First-principles data

Within DFT-r2SCAN, Rh₃PtGa₂ in P-3m1 is found to have a volume of 14.0 Å³/atom.
Within DFT-HSE06, chalcopyrite ZnGeAs₂ is found to have a formation energy of -0.24 eV/atom. In experiments on it, the formation enthalpy is -73.2 kJ/mol, or -0.19 eV/atom.
K₂RuO₂F in P-3m1 was studied in LDA (VWN), where its density of states within about 0.2 eV of the Fermi level equals 0.694 states/eV per atom, its spin polarisation near the Fermi level equals -29.08 % and its largest spin moment on one atom equals 0.372 μB.
Within DFT-r2SCAN, Sr3Ca3PbS8 in R-3m is found to have a mean electron effective mass of 0.30 m_e.
Within DFT-PBEsol, ScSn₂TaO₆ in Amm2 is found to have a bulk modulus of 113 GPa.
In₂Al₂NP₃ in Amm2 (-1.5% (001) biaxial strain) was studied in HISS, where its volume equals 19.4 Å³/atom.
Within optB86b-vdW, CrRu₂Pb in R-3m (remark: doubtful: it includes the strain energy of another functional's geometry) is found to have a formation energy of 0.35 eV/atom.
Within DFT-HSE06, Cs2AuCl in R3m is found to have a formation energy of -1.14 eV/atom.
CdZn₂Se₂S in Cc was studied in Stillinger-Weber (force field), where its transverse speed of sound in a polycrystal equals 2.570 km/s and its elastic Debye temperature equals 298.3 K.
Within DFT-r2SCAN, ScAl2N3 in P3m1 is found to have a volume of 11.7 Å³/atom.
Within PBEsol+SOC, Mn₃Pb in P6₃/mmc is found to have a density of states within about 0.2 eV of the Fermi level of 1.369 states/eV per atom, a largest spin moment on one atom of 1.584 μB and a largest orbital moment on one atom, in size of 0.020 μB.
Within DFT (LDA), NaLiAgP in F-43m (remark: without LO-TO splitting) is found to have a highest zone-center phonon frequency of 308 cm-1.
Y₂PdNiAl₄ in Amm2 (using the Y₂PdAuAl₄ cell parameters) was studied in DFT-r2SCAN, where its mean distance to the nearest neighbour equals 2.591 Å and its mean distance from the Ni site to its 9 nearest neighbours equals 2.728 Å.
PdAuCuSn in P-1 was studied in SG4, where its density of states within about 0.4 eV of the Fermi level equals 0.422 states/eV per atom.
BaAu2In2 in I4/mmm was studied in SOGGA (remark: without LO-TO splitting), where its highest zone-center phonon frequency equals 143 cm-1.
Within DFT-PBEsol, CdSnSe in P3m1 is found to have a volume of 24.9 Å³/atom.
Sn₄PbSe₅ in I4/m (under 4 GPa) was studied in DFT-r2SCAN, where its lowest optical phonon at the zone centre (negative if imaginary) equals 24.93 cm⁻¹.
Within MACE-MPA-0+D3(BJ) (machine-learned potential), ScInS2 in R-3m (-1.5% biaxial strain in the (0001) plane) is found to have an energy relative to the unstrained cell of 3.494 meV/atom and a mean in-plane stress, positive in tension of -1.811 GPa.
TiNb2WN4 in Pmm2 was studied in DFT-r2SCAN, where its formation energy equals -1.19 eV/atom.
Within r2SCAN+D3(BJ), pyrochlore Y2Hf2O7 in Fd-3m is found to have a lowest optical phonon at the zone centre (negative if imaginary) of 56.60 cm⁻¹, a mean electronic relative permittivity of 4.204, a long-wavelength refractive index (mean over directions) of 2.050 and a birefringence (extraordinary less ordinary index) of 0.000.
InAlN₂ in P3m1 (+0.8% uniaxial deformation along [1-100]) was studied in PET-MAD-S 1.6 (machine-learned potential), where its mean lattice thermal conductivity at 300 K equals 91.25 W/(m K), its lattice thermal conductivity across the c axis at 300 K equals 99.11 W/(m K), its lattice thermal conductivity along the c axis at 300 K equals 75.54 W/(m K) and its mean lattice thermal conductivity at 300 K with a single isotope of each element equals 92.38 W/(m K).
Within PET-OMAD-S (machine-learned potential), Y₂SiTe in P4/mmm is found to have a formation energy of -1.08 eV/atom.
Within DFT-HSE06, TiTa2Ge6 in C222 is found to have a formation energy of -0.35 eV/atom.
HfNb2Pt in P42/mmc was studied in DFT (LDA), where its volume equals 17.3 Å³/atom.
Within HISS, Ag4Sn2S2Te3Se in P1 is found to have a volume of 29.2 Å³/atom.
Within MS1, Hf6NiPt in Pm-3 is found to have a formation energy of -0.33 eV/atom.
Within DFT-HSE06, ZnTe in P6₄22 (+0.75% uniaxial deformation along [0001]) (remark: without LO-TO splitting) is found to have a highest zone-center phonon frequency of 188 cm-1. Experiment gives unstrained ZnTe (F-43m) a highest zone-centre phonon of 176.8 cm⁻¹ (inelastic neutron scattering at room temperature).
Within GFN1-xTB (tight binding), Si3Ge2Sn in P3m1 (-2.4% uniaxial strain along [0001], other dimensions held) is found to have an energy relative to the unstrained cell of 6.405 meV/atom and a uniaxial stress, positive in tension of -3.502 GPa.
Sr₂Al₃GaS₄Se₄ in Pm was studied in PET-OMat-S (machine-learned potential), where its formation energy equals -1.30 eV/atom.
Within Stillinger-Weber (force field), Cd₃ZnSe₄ in I-42m (remark: without LO-TO splitting) is found to have a highest zone-center phonon frequency of 301 cm-1.
La4SnSe3 in I4/mmm (+1.6% uniaxial strain along [100]) was studied in DFT-r2SCAN, where its calculated band gap equals 0.00 eV.
YAgS2 in C2/m was studied in DFT-r2SCAN, where its volume equals 23.4 Å³/atom.